DFT results

| crystal | symmetry | system | functional | remark | result | measured |
|---|---|---|---|---|---|---|
| zirconium molybdate | P-3m1 | two-dimensional crystal, 1 layer | HSE06@PBE | - | electron affinity 4.89 eV | - |
| Sr2HfRuO6 | I4/m | - | DFT-r2SCAN | - | density of states within about 0.4 eV of the Fermi level 0.231 states/eV per atom; spin polarisation near the Fermi level -99.05 %; largest spin moment on one atom 1.441 μB | - |
| germanium | P4_32_12 | (001)-oriented surface, 5.4 Å film, hydrogen-capped | DFT-HSE06 | - | calculated band gap 2.52 eV | - |
| PdNiGeSi | Pmm2 | (110)-oriented surface, 9.3 Å film | DFT-PBE | - | surface energy 0.72 J/m2 | - |
| Zr5C2N3 | R-3m | neutral Zr vacancy (site 3 of 3), 40-atom cell | DFT-PBE | - | density of states within about 0.4 eV of the Fermi level 0.217 states/eV per atom | - |
| Sc4InN5 | Immm | - | DFT (LDA) | - | hole mass (harmonic mean over directions) 0.459 m_e | - |
| strontium disilicide | - | (11-20) surface slab, about 10 Å thick, with Ca for the outermost Sr | DFT-PBEsol | - | mean distance to the nearest neighbour 2.657 Å; height between the outermost atoms 8.258 Å; distance from a replaced site to the nearest atom of the rest of the film 3.295 Å | - |
| EuPbS2 | R-3m | - | DFT-r2SCAN | - | largest spin moment on one atom 6.532 μB | - |
| WSSe | - | two-dimensional crystal | DFT-PBEsol | doubtful | ionization energy 5.11 eV | - |
| B2 CoFe | Pm-3m | (110)-oriented surface, 12.1 Å film | DFT (LDA) | - | work function 5.14 eV | - |
| InGaAsSb | R3m | (11-20) surface, 8.8 Å film | DFT-PBE | - | electron affinity 3.95 eV | - |
| Al4SbPAs2 | Pm | neutral As-on-P antisite defect, 32-atom cell | PBE0@PBE | - | calculated widest gap near the Fermi level 2.153 eV; calculated gap between filled and empty levels 2.153 eV | - |
| LiBiCl2Br2 | Cmmm | - | PBE+D3(BJ) | - | lattice constant a 8.548 Å; lattice constant b 9.870 Å; lattice constant c 4.025 Å; density 4.368 g/cm³; mean distance to the nearest neighbour 2.685 Å; mean spacing of the layers 4.935 Å | - |
| Mg3Zn2O5 | I4/mmm | (110)-oriented surface, 6.4 Å film | MACE-MPA-0 (machine-learned potential) | - | surface energy 0.75 J/m2 | - |
| Nb3WC4 | Pm-3m | - | DFT (LDA) | - | volume 10.7 Å³/atom | - |
| Hf2TiSi3C6 | Cm | - | PET-MAD-S 1.6+D3(BJ) (machine-learned potential) | - | bulk modulus 192 GPa | - |
| periclase (magnesium oxide) | - | Bi atom occupying a Mg lattice site, 12.5% Bi | DFT-PBEsol | doubtful | net spin moment of the cell 0.376 μB; largest spin moment on one atom 0.091 μB | - |
| antimony trisulfide | R-3m | two-dimensional crystal, 1 layer | rev-vdW-DF2 | - | ionization energy 6.06 eV | - |
| Ge2Bi2Se5 | P-3m1 | - | DFT (LDA) | doubtful: it includes the strain energy of another functional's geometry | formation energy -0.29 eV/atom | - |
| HgMg2ZnS2Te2 | P1 | - | MACE-MPA-0+D3(BJ) (machine-learned potential) | - | energy of mixing from HgZn3S2Te2 and HgMg3S2Te2 in the Cm structure 29.48 meV/atom | - |
| ZrMoS4 | P-6m2 | I atom occupying a S lattice site (next to 3 Zr), under -1.6% of biaxial strain in the (0001) plane, 1 in 16 | PBE+D3(BJ) | - | substitution energy 0.36 eV | - |
| ThCu2Si2 | I4/mmm | - | r2SCAN+D3(BJ) | - | density of states within about 0.4 eV of the Fermi level 0.262 states/eV per atom | - |
| HgZnSe2 | P3m1 | (11-20)-oriented surface, 6.2 Å film | DFT-HSE06 | - | ionization energy 6.27 eV | - |
| ZrAgGe | I4/mmm | (001)-oriented surface, 7.2 Å film | DFT-PBEsol | - | surface energy 1.62 J/m2 | - |
| Sc2GaN3 | Cmc2_1 | Mg atom occupying a Sc lattice site, 1 in 12 | DFT-r2SCAN | - | substitution energy 3.43 eV | - |
| ZrTaNb2N4 | P-6m2 | neutral H at an interstitial site, 32-atom cell | DFT-PBEsol | - | density of states within about 0.4 eV of the Fermi level 0.253 states/eV per atom | - |
| CuPt-ordered GaAlAs2 | - | (11-20)-oriented surface, 8.0 Å film | HSE06@PBE | - | electron affinity 3.85 eV | - |
| ScAlGa | Imma | - | DFT (LDA) | - | density of states within about 0.4 eV of the Fermi level 0.515 states/eV per atom | - |
| zirconium diselenide | Pca2_1 | (100)-oriented surface, 13.3 Å film | HSE06@PBE | - | ionization energy 4.42 eV | ZrSe2 (P-3m1): ionisation energy = 6.12 eV (single crystal, (001) face, photoemission) |
| Fe6SnGe2Si3 | P3m1 | - | PET-OMat-S (machine-learned potential) | - | volume 14.1 Å³/atom | - |
| rock-salt tantalum carbide | - | Cl atom occupying a C lattice site, 1 in 16 | SevenNet-l3i5 (machine-learned potential) | - | substitution energy 2.63 eV | - |
| Ni2GeSi | Pmc2_1 | (010)-oriented surface, 5.6 Å film | DFT-PBEsol | - | work function 4.23 eV | - |